Compound & Space group & Case & Theory & Result & observed \\
\hline
Tc3P & I-42m & - & r2SCAN & formation energy -0.4 eV/atom & - \\
TlIn3S5 & C2/m & - & PBE & formation energy -0.6 eV/atom & - \\
CsKPt3Se4 & Cmme & - & r2SCAN+rVV10 & magnetic moment 0.0 μB/atom & - \\
CuFe5O8 & F-43m & - & r2SCAN+U & formation energy -1.5 eV/atom & - \\
NbVF6 & P21/c & - & r2SCAN+rVV10 & largest atomic moment 2.10 μB; magnetisation 0.42 T; lead of parallel spins over the best other order 9.9 meV per magnetic atom & - \\
Mn2Ir4CuGa & R-3m & - & r2SCAN & calculated band gap 0.0 eV & - \\
Lu2SbSe2I5 & Pm & - & rev-vdW-DF2 & density 5.44 g/cm³; energy above competing phases 102 meV/atom & - \\
Ta3Fe2Si3 & Cmcm & - & r2SCAN & density 11.19 g/cm³; energy above competing phases 53 meV/atom; cohesive energy 6.39 eV/atom; states at Fermi level 0.42 per eV per atom & - \\
GeTe & R-3m & - & r2SCAN+rVV10 & magnetic moment 0.0 μB/atom & - \\
LuCu5S4 & P2/m & non-spin-polarized & PBE & calculated band gap 1.1 eV & - \\
FeO & I4/m & - & r2SCAN+U & largest atomic moment 3.34 μB; magnetisation 0.00 T; lead of parallel spins over the best other order -58 meV per magnetic atom & FeO (Fm-3m): ordered moment = 4.03 μB (for Fe, for the composition Fe₀.₉₉O, at 8 K, by neutron diffraction, on a powder) \\
antifluorite Rh2P & - & - & PBE & density 9.23 g/cm³; energy above competing phases -190 meV/atom; cohesive energy 5.75 eV/atom; states at Fermi level 0.33 per eV per atom & density = 9.13 g/cm³ (cubic) \\
Pd2CuGa6 & P-3m1 & - & r2SCAN & formation energy -0.3 eV/atom & - \\
zincblende MgS & - & - & r2SCAN & calculated least direct gap 4.15 eV & - \\
ZnIn2SnN4 & I-42m & - & HSE06 with spin-orbit coupling & calculated band gap 0.8 eV & - \\
Cs2LuAlO4 & P21 & - & r2SCAN & electronic permittivity by r2SCAN 3.10 & - \\
PbSnO3 & R3m & - & r2SCANh & volume 14 Å³/atom & PbSnO3 (Fd-3m): volume = 15.39 Å³/atom (diffraction) \\
K4CdAs2 & R-3m & - & PBE & magnetic moment 0.0 μB/atom & - \\
NiMnAl2O6 & R3 & - & r2SCAN+U & shear modulus 136 GPa; Young's modulus 342 GPa & - \\
WTe2 & P63mc & - & r2SCAN+D4 & density 8.91 g/cm³; energy above competing phases 47 meV/atom & WTe2 (orthorhombic, Pmn21): density = 9.44 g/cm³ \\
Cs2Te5 & Cmcm & - & r2SCAN+rVV10 & calculated least direct gap 0.54 eV & - \\
Rb2Mn3S4 & C222 & - & PBE & largest atomic moment 3.74 μB; magnetisation 0.27 T & - \\
La2Be2I & P63/mmc & - & PBE & formation energy -0.4 eV/atom & - \\
Sc2CdC & P63/mmc & - & r2SCAN & shear modulus 40 GPa; Young's modulus 103 GPa & - \\